When YNi4P2 [P42/mnm] is calculated with DFT-r2SCAN, the formation energy is -0.9 eV/atom. When In₂RhLi [Fm3̄m, #225] is calculated with DFT-PBEsol, the resistivity at 300 K is 8 μΩ cm. We ran DFT-r2SCAN on RuTc₂Ta₂Zr [Cmmm, #65] and found that its phonon-limited resistivity at 300 K along the best direction in r2SCAN is 4.70 μΩ cm, its ratio of the highest to the lowest resistivity by direction in r2SCAN is 1.51, its phonon-limited resistivity at 77 K by Ziman's formula in r2SCAN is 0.67 μΩ cm, its rise of the phonon-limited resistivity with temperature at 300 K in r2SCAN is 0.375 % per K, its Drude lifetime of the electrons at 300 K in r2SCAN is 35.9 fs and its plasma energy in r2SCAN is 5.04 eV. When lithium aluminium hydride [I4̄, #82] is calculated with DFT-r2SCAN, the electronic permittivity is 2.23, the lowest optical vibration at Γ is 242 cm⁻¹, the highest vibration at Γ, with the longitudinal shift is 1898 cm⁻¹ and the mean frequency of the polar vibrations is 449 cm⁻¹. We ran HSE06 with spin-orbit coupling on PbBiO2Br [Amm2] and found that its share of the conduction edge's spins on one axis in HSE06 is 55 %, its spin splitting at the conduction edge in HSE06 is 63 meV, its band gap with spin-orbit coupling in HSE06 is 2.63 eV, its spin splitting at the valence edge in HSE06 is 66 meV, its Rashba coefficient of the conduction edge in HSE06 is 0.92 eV Å and its overall share of the conduction edge's spins on one axis in HSE06 is 55 %. As measured, PbBiO2Br (alloy, I4/mmm) has a band gap of 2.3 eV (absorption edge in diffuse reflectance at ambient pressure). When CsClO3 [R3m] is calculated with DFT-r2SCAN, the static dielectric constant is 5. We ran DFT-r2SCAN on Ir₇Os₂C [P6̄m2, #187] and found that its formation energy is 0.2 eV/atom. We ran DFT-r2SCAN on In₂Ir [Fddd, #70] and found that its volume is 20 Å³/atom. When Rb2TaNbO6 [R3m] is calculated with DFT-r2SCAN, the density is 6.66 g/cm³, the energy above competing phases is 28 meV/atom and the cohesive energy is 6.06 eV/atom. We ran a learned potential, Reuss's bound at 300 K, on a structure that the potential relaxed and DFT didn't on Hg₂Au₅MgPr₂ [R3̄m, #166] and found that its Reuss bulk modulus at 300 K by a learned potential is 90.8 GPa. When BiSc₂As [R3̄m, #166] is calculated with DFT-r2SCAN, the volume is 24 Å³/atom. We ran DFT-r2SCAN on SnCd₂K₂P [P4/nmm, #129] and found that its density is 4.35 g/cm³, its energy above competing phases is 37 meV/atom, its cohesive energy is 2.08 eV/atom and its states at Fermi level is 0.15 per eV per atom. We ran DFT-r2SCAN on CaHgCd [P-6m2] and found that its formation energy is -0.5 eV/atom. When BiSrLi [P6₃/mmc, #194] is calculated with DFT-r2SCAN, the density is 5.67 g/cm³, the energy above competing phases is 9 meV/atom and the cohesive energy is 2.88 eV/atom. We ran RPBE on Li₃N₃Br₂ [C2/m, #12] (compare: mixture) and found that its volume in RPBE is 18.35 Å³ per atom and its formation energy in RPBE is -0.732 eV per atom. When CaSnO3 [R3c] is calculated with DFT-r2SCAN, the static dielectric constant is 14. As measured, CaSnO3 (perovskite, Pnma) has a static permittivity of 14 (ceramic, 293 K, at 1 MHz).